HSE06@PBE gives an atomically thin sheet of ordered GaSe0.5S0.5 (ε_biax = +1% in plane) a calculated band gap of 2.62 eV. PET-OMat-S (machine-learned potential) predicts that HfZr4C2N3 (R-3m) (under uniaxial strain of +1.2% in the [0001] direction) has a volume of 12.5 Å³ per atom. GGA-PBEsol gives a sheet of Ge2CO2 (+1.5% biaxial strain in its plane) an electron affinity of 5.88 eV. GGA-PBEsol gives Ta2W (Fmmm) (+1.5% strain along the [100] axis, no transverse cell relaxation) a density of states within about 0.2 eV of the Fermi level of 0.929 states/eV per atom, a mean Fermi velocity of 5.567 10⁵ m/s, an energy relative to the unstrained cell of 4.020 meV/atom and a uniaxial stress, positive in tension of 5.119 GPa. GGA-PBE predicts that TiBiAl2O6 (R3) (same cell size and shape as TiBiFe2O6) has a mean distance to the nearest neighbour of 1.967 Å and a mean distance from the Al site to its first shell of neighbours of 2.005 Å. Tersoff (force field) predicts that ordered Ge0.875Si0.125 (Pmm2) (biaxial ε_∥ = +1.5%, (100) plane) has an energy relative to the unstrained cell of 5.403 meV/atom and a mean in-plane stress, positive in tension of 2.537 GPa. HSE gives InAlO3 (R3c) a calculated smallest direct gap of 4.101 eV. rVV10 predicts that ordered Sn2.5Ge0.5C2 (P3m1) has a formation energy of 0.76 eV per atom. SevenNet-l3i5 (machine-learned potential) predicts that Li2TaNbO6 (Pmm2) has a lowest optical phonon at the zone centre (negative if imaginary) of 78.05 cm⁻¹. PBE0 gives ordered Hf0.5Zr0.25Ti0.25O2 (P-4m2) (biaxial ε_∥ = +2.4%, (001) plane) a calculated band gap of 4.34 eV. GGA-PBE predicts that sodium peroxide (NaO) (Immm) has an electron effective mass of 0.77 electron masses. GGA-PBEsol predicts that Co2NCl (P3m1) (remark: doubtful) has a magnetic moment of 0.28 μB per atom. r²SCAN gives Al2O3 (Pna21) (-1.2% biaxial strain in the (010) plane) a calculated band gap of 6.14 eV. In experiments on unstrained Al2O3 (R-3c), the band gap is 9.6 eV (XPS valence edge plus core-level electron energy loss onset). r²SCAN predicts that Au3Cu3Sn5Sb (P3m1) has a density of 9.904 g/cm³, a mean distance to the nearest neighbour of 2.681 Å, a lattice constant a of 4.265 Å, a lattice constant c of 15.93 Å and a mean distance from the Sb site to its 6 nearest neighbours of 2.754 Å. SevenNet-0 (machine-learned potential) gives Cu2ZnSiO4 (P-3m1) a formation energy of -1.06 eV per atom. GGA-PBEsol predicts that Zr2InB (P63/mmc) has a volume of 19.2 Å³ per atom.